Relaxed structures from a DFT study of In2O3 (Ia-3) with Ge on 1.56% of the In sites (4.8×10²⁰ cm⁻³); periodic array of neutral dopants, site beside 6 O, at the undoped r2SCAN lattice

They can include metastable forms, forms that only their symmetry keeps from distorting, and reference structures, such as a clean host or a free molecule. Many lattices were held, and may come from another functional.

A doped cell (1 Ge, 63 In and 96 O atoms), relaxed in r2SCAN on the undoped crystal's lattice:
160
Lattice="0 10.1568 10.1568 10.1568 0 10.1568 10.1568 10.1568 0" pbc="T T T"
Ge 0 0 0
In 5.078 5.078 0
O 8.879 8.905 0.797
O 6.062 6.519 1.331
O 3.732 4.11 1.429
In 7.281 5.094 2.534
In 7.995 10.129 2.51
In 5.075 7.617 2.881
In 10.184 12.677 2.87
O 6.432 9.186 3.639
O 4.11 1.429 3.732
O 6.055 3.66 3.736
O 3.736 6.055 3.66
O 9.192 8.731 3.683
O 11.507 11.114 3.663
O 8.74 11.497 4.049
O 1.429 3.732 4.11
O 6.499 6.42 4.106
In 5.078 0 5.078
In 7.617 2.881 5.075
In 0 5.078 5.078
In 5.076 5.076 5.076
In 10.157 5.078 5.078
In 2.534 7.281 5.094
In 7.612 7.956 5.069
In 5.078 10.157 5.078
In 10.157 10.156 5.073
In 12.705 12.354 5.087
O 8.732 6.419 6.042
O 11.573 8.812 6.046
O 6.508 11.495 6.037
O 6.519 1.331 6.062
O 3.66 3.736 6.055
O 9.186 3.639 6.432
O 4.106 6.499 6.42
O 6.042 8.732 6.419
O 11.124 11.577 6.418
O 9.188 13.804 6.412
O 6.42 4.106 6.499
O 11.495 6.037 6.508
O 1.331 6.062 6.519
O 8.81 9.186 6.475
O 13.901 11.125 6.509
In 5.094 2.534 7.281
In 10.155 7.612 7.273
In 2.881 5.075 7.617
In 7.956 5.069 7.612
In 17.443 10.13 7.637
In 7.273 10.155 7.612
In 12.352 10.155 7.618
In 7.959 15.226 7.609
In 10.129 2.51 7.995
In 5.069 7.612 7.956
In 15.226 7.609 7.959
In 10.159 12.695 7.962
O 11.497 4.049 8.74
O 6.419 6.042 8.732
O 3.683 9.192 8.731
O 13.895 9.189 8.736
O 8.814 11.121 8.729
O 11.502 14.268 8.741
O 9.186 6.475 8.81
O 11.121 8.729 8.814
O 6.046 11.573 8.812
O 16.265 11.574 8.817
O 14.276 13.805 8.819
O 9.2 16.65 8.807
O 8.905 0.797 8.879
O 0.797 8.879 8.905
O 8.731 3.683 9.192
O 3.639 6.432 9.186
O 13.804 6.412 9.188
O 6.475 8.81 9.186
O 16.65 8.807 9.2
O 11.585 11.499 9.193
O 8.736 13.895 9.189
In 2.51 7.995 10.129
In 7.637 17.443 10.13
In 12.677 2.87 10.184
In 5.078 5.078 10.157
In 10.156 5.073 10.157
In 7.612 7.273 10.155
In 12.695 7.962 10.159
In 5.073 10.157 10.156
In 10.157 10.157 10.157
In 15.24 10.156 10.157
In 17.804 12.318 10.184
In 7.618 12.352 10.155
In 12.701 13.041 10.159
In 10.157 15.24 10.156
O 11.577 6.418 11.124
O 8.729 8.814 11.121
O 3.663 11.507 11.114
O 13.839 11.504 11.128
O 6.509 13.901 11.125
O 16.674 13.882 11.128
O 11.582 16.63 11.122
O 19.517 11.435 11.408
O 11.408 19.517 11.435
O 11.114 3.663 11.507
O 6.037 6.508 11.495
O 4.049 8.74 11.497
O 14.268 8.741 11.502
O 9.193 11.585 11.499
O 11.128 13.839 11.504
O 8.812 6.046 11.573
O 11.499 9.193 11.585
O 6.418 11.124 11.577
O 16.63 11.122 11.582
O 13.894 14.271 11.581
O 8.817 16.265 11.574
In 10.184 17.804 12.318
In 10.155 7.618 12.352
In 5.087 12.705 12.354
In 15.244 12.701 12.357
In 12.354 5.087 12.705
In 2.87 10.184 12.677
In 7.962 10.159 12.695
In 13.041 10.159 12.701
In 12.357 15.244 12.701
In 17.433 15.238 12.697
In 10.159 12.701 13.041
In 15.22 17.78 13.033
O 6.412 9.188 13.804
O 11.504 11.128 13.839
O 8.819 14.276 13.805
O 18.983 14.252 13.794
O 13.894 16.208 13.814
O 11.125 6.509 13.901
O 9.189 8.736 13.895
O 14.271 11.581 13.894
O 16.208 13.814 13.894
O 11.128 16.674 13.882
O 13.805 8.819 14.276
O 8.741 11.502 14.268
O 11.581 13.894 14.271
O 16.654 16.578 14.258
O 13.794 18.983 14.252
In 7.609 7.959 15.226
In 10.156 10.157 15.24
In 12.701 12.357 15.244
In 17.78 13.033 15.22
In 15.237 15.237 15.237
In 12.697 17.433 15.238
O 13.814 13.894 16.208
O 18.884 16.582 16.203
O 11.574 8.817 16.265
O 11.122 11.582 16.63
O 14.258 16.654 16.578
O 16.203 18.884 16.582
O 8.807 9.2 16.65
O 13.882 11.128 16.674
O 16.578 14.258 16.654
In 10.13 7.637 17.443
In 15.238 12.697 17.433
In 12.318 10.184 17.804
In 13.033 15.22 17.78
O 16.582 16.203 18.884
O 14.252 13.794 18.983
O 11.435 11.408 19.517

A doped cell (1 Ge, 63 In and 96 O atoms), relaxed in r2SCAN on the undoped crystal's lattice:
160
Lattice="0 10.1568 10.1568 10.1568 0 10.1568 10.1568 10.1568 0" pbc="T T T"
In 5.075 5.076 0.003
O 8.732 8.825 0.972
O 6.049 6.498 1.344
O 3.734 4.103 1.43
In 7.281 5.081 2.54
In 7.948 10.157 2.539
In 5.074 7.621 2.877
In 10.157 12.692 2.885
O 4.112 1.428 3.741
O 3.745 6.049 3.662
O 6.411 9.186 3.658
O 11.498 11.127 3.656
O 6.061 3.664 3.784
O 9.169 8.705 3.756
O 1.438 3.738 4.113
O 6.514 6.424 4.104
O 8.732 11.488 4.106
In 5.079 0.008 5.081
In 7.64 2.909 5.106
In 0.004 5.079 5.081
In 5.114 5.105 5.096
In 10.144 5.096 5.093
In 2.54 7.279 5.074
In 7.593 7.949 5.1
In 10.156 10.146 5.074
In 12.709 12.359 5.085
O 6.503 11.499 6.05
O 6.503 1.386 6.062
O 3.732 3.739 6.052
O 11.57 8.81 6.055
O 8.551 6.305 6.214
O 4.123 6.503 6.419
O 6.038 8.749 6.415
O 11.126 11.578 6.415
O 9.188 13.814 6.42
O 9.151 3.792 6.517
O 1.357 6.048 6.503
O 11.469 6.06 6.5
O 8.813 9.139 6.503
O 13.896 11.132 6.509
O 6.578 4.202 6.625
In 5.1 2.542 7.293
In 10.145 7.604 7.289
In 2.899 5.078 7.618
Ge 7.963 5.078 7.618
In 7.276 10.155 7.615
In 12.349 10.152 7.617
In 17.433 10.158 7.62
In 7.958 15.235 7.618
In 10.145 2.553 7.947
In 5.1 7.614 7.942
In 15.231 7.616 7.958
In 10.158 12.695 7.958
O 6.578 5.955 8.61
O 8.813 1.018 8.732
O 11.469 4.097 8.735
O 9.151 6.365 8.718
O 3.739 9.181 8.726
O 13.882 9.178 8.733
O 8.814 11.118 8.728
O 11.514 14.265 8.732
O 0.969 8.736 8.82
O 11.101 8.709 8.826
O 6.047 11.567 8.815
O 16.195 11.564 8.82
O 14.28 13.81 8.816
O 9.188 16.656 8.816
O 8.551 3.852 9.021
O 3.732 6.418 9.183
O 13.803 6.41 9.184
O 6.503 8.771 9.173
O 16.659 8.814 9.185
O 11.578 11.492 9.186
O 8.736 13.889 9.19
In 5.114 5.052 10.139
In 10.144 5.06 10.142
In 7.64 7.248 10.129
In 17.75 12.365 10.135
In 10.156 0.01 10.161
In 12.696 2.872 10.163
In 2.552 7.955 10.15
In 12.691 7.951 10.157
In 5.079 10.148 10.154
In 15.227 10.145 10.163
In 10.155 10.156 10.16
In 7.616 12.35 10.158
In 12.696 13.034 10.161
In 10.161 15.234 10.155
In 7.618 17.432 10.157
O 11.565 6.41 11.113
O 8.732 8.797 11.11
O 3.659 11.494 11.131
O 13.807 11.493 11.127
O 6.5 13.889 11.146
O 16.671 13.889 11.131
O 11.595 16.576 11.122
O 11.108 3.652 11.486
O 8.818 6.032 11.55
O 6.061 6.493 11.451
O 4.112 8.729 11.494
O 14.257 8.726 11.497
O 9.183 11.575 11.506
O 19.326 11.608 11.479
O 11.125 13.812 11.503
O 11.494 9.183 11.58
O 6.418 11.121 11.578
O 16.568 11.127 11.577
O 13.902 14.265 11.573
O 8.822 16.205 11.581
O 11.498 19.343 11.579
In 10.156 7.615 12.349
In 5.084 12.698 12.37
In 15.231 12.693 12.358
In 10.157 17.778 12.351
In 12.355 5.082 12.695
In 2.882 10.157 12.696
In 7.958 10.157 12.696
In 13.031 10.157 12.696
In 12.355 15.231 12.697
In 17.438 15.233 12.696
In 10.156 12.699 13.043
In 15.24 17.772 13.022
O 6.418 9.192 13.814
O 11.494 11.13 13.812
O 8.818 14.282 13.842
O 18.979 14.266 13.811
O 13.891 16.211 13.805
O 11.125 6.501 13.889
O 9.183 8.738 13.886
O 14.257 11.587 13.895
O 16.206 13.815 13.892
O 11.108 16.662 13.906
O 16.657 16.581 14.246
O 13.807 8.82 14.265
O 8.732 11.517 14.282
O 11.565 13.904 14.279
O 13.815 18.976 14.261
In 7.616 7.963 15.234
In 10.155 10.157 15.231
In 15.227 10.168 15.229
In 12.691 12.362 15.234
In 17.774 13.038 15.235
In 15.231 15.238 15.232
In 12.696 17.442 15.229
O 11.578 8.822 16.206
O 13.803 13.903 16.208
O 18.893 16.582 16.202
O 11.101 11.605 16.566
O 14.251 16.662 16.574
O 16.203 18.903 16.576
O 8.814 9.195 16.664
O 13.882 11.136 16.659
O 16.572 14.269 16.657
In 10.158 7.619 17.434
In 15.231 12.698 17.434
In 12.349 10.161 17.775
In 13.025 15.235 17.774
O 16.572 16.202 18.891
O 14.251 13.809 18.975
O 11.57 11.504 19.337
